Computed values

Within LAK, CuPt2NiAl4 (Cmmm) (remark: doubtful: it includes the strain energy of another functional's geometry) is found to have a formation energy of -0.69 eV per atom.

BaScCuS3 (Cmcm, no. 63) was studied in DFT-PBEsol, where its formation energy equals -1.71 eV per atom.

CuIn2AlO5 (P3m1) was studied in DFT (LDA) (remark: doubtful: it includes the strain energy of another functional's geometry), where its formation energy equals -1.79 eV per atom.

Within DFT-PBEsol, ordered Hf0.25Zr0.75S1.5Se0.5 (R-3m, no. 166) is found to have a formation energy of -1.52 eV per atom.

Co3CuAl4 (Pmmm, no. 47) was studied in MS-PBEl (remark: doubtful: it includes the strain energy of another functional's geometry), where its formation energy equals -0.55 eV per atom.

Within rev-vdW-DF2, ordered Hf0.8Zr0.2SeTe (P3m1, no. 156) is found to have a formation energy of -1.08 eV per atom.

ordered Mg2PBr0.5Cl0.5 (I-4, no. 82) was studied in vdW-DF2 (remark: doubtful: it includes the strain energy of another functional's geometry), where its formation energy equals -1.19 eV per atom.

Within WC, NiHf (P31m) (remark: doubtful: it includes the strain energy of another functional's geometry) is found to have a formation energy of -0.44 eV per atom. Experiment gives NiHf (Cmcm) a formation enthalpy of -96.6 kJ/mol (298 K, direct synthesis calorimetry).

Within DFT-r2SCAN, ordered Mg0.4Zn0.6Se0.6Te0.4 (Cm, no. 8) is found to have a formation energy of -0.94 eV per atom.

ordered Sn0.5Ge2.5C (Pmm2, no. 25) was studied in vdW-DF3-opt2 (remark: doubtful: it includes the strain energy of another functional's geometry), where its formation energy equals 0.42 eV per atom.

Ta2MnAu9 (P4/mmm) was studied in DFT (LDA) (remark: doubtful: it includes the strain energy of another functional's geometry), where its formation energy equals 0.21 eV per atom.

Within DFT-r2SCAN, Al5P2Bi3 (Imm2) is found to have a formation energy of -0.22 eV per atom.

Within DFT-r2SCAN, ZrFeRhGa (F-43m, no. 216) is found to have a formation energy of -0.52 eV per atom.

HgInPTe (R3m, no. 160) was studied in DFT-PBEsol, where its formation energy equals -0.12 eV per atom.

AlAs (Cmcm, no. 63) was studied in vdW-DF2 (remark: doubtful), where its formation energy equals -0.22 eV per atom. Experiment gives AlAs (F-43m) a formation enthalpy of -27.8 kcal/mol, or -0.603 eV/atom (298 K).

Ti3C2 (P-3m1, no. 164) was studied in DFT-PBEsol, where its formation energy equals -0.81 eV per atom.

Within DFT-r2SCAN, SmSF (R-3m, no. 166) (remark: doubtful: it includes the strain energy of another functional's geometry) is found to have a formation energy of -2.90 eV per atom.

Within DFT-PBEsol, Cd5Be3Se6Te2 (R3m, no. 160) is found to have a formation energy of -0.45 eV per atom.

Within DFT-PBEsol, AuCu8 (I4/mmm, no. 139) is found to have a formation energy of -0.01 eV per atom.

Within BEEF-vdW, Ta3CrW2C3 (P3m1, no. 156) is found to have a formation energy of -0.33 eV per atom.

Within WC, Cr2Ir2CoNi (Pm, no. 6) (remark: doubtful: it includes the strain energy of another functional's geometry) is found to have a formation energy of -0.14 eV per atom.

Hf2Fe2Zn (Immm) was studied in DFT-PBEsol, where its formation energy equals -0.26 eV per atom.

TiN (P63/mmc, no. 194) was studied in DFT-PBEsol, where its formation energy equals -1.71 eV per atom. In experiments on TiN (cubic, Fm-3m), the formation enthalpy is -338.1 kJ/mol (298 K).

Pd12CuSn3 (P4/mmm, no. 123) was studied in MACE-MPA-0 (machine-learned potential), where its formation energy equals -0.39 eV per atom.

Within rev-vdW-DF2, PbHgSe2 (Amm2, no. 38) is found to have a formation energy of -0.21 eV per atom.

Ag7Ga (Fmmm, no. 69) was studied in rMS-RPBEl, where its formation energy equals -0.02 eV per atom.

beta-CuAlO2 was studied in DFT-r2SCAN, where its formation energy equals -2.14 eV per atom.

Within OFR2, TiNi3 (P21/m, no. 11) (remark: doubtful: it includes the strain energy of another functional's geometry) is found to have a formation energy of -0.43 eV per atom. Experimentally, TiNi3 (P63/mmc) has a formation enthalpy of -168.8 kJ/mol (298 K, direct synthesis calorimetry).

Ag7AuIn2Sb (Cm, no. 8) was studied in DFT-HSE06 (remark: doubtful: it includes the strain energy of another functional's geometry), where its formation energy equals -0.05 eV per atom.

Cd2ZnO2Cl2 (C2/m, no. 12) was studied in SevenNet-l3i5 (machine-learned potential), where its formation energy equals -1.09 eV per atom.

NiAg2Mn2O6 (R3) was studied in DFT-r2SCAN (remark: doubtful: it includes the strain energy of another functional's geometry), where its formation energy equals -1.38 eV per atom.

Within DFT-PBEsol, ordered Si0.25Ge0.75 (P3m1, no. 156) is found to have a formation energy of 0.02 eV per atom.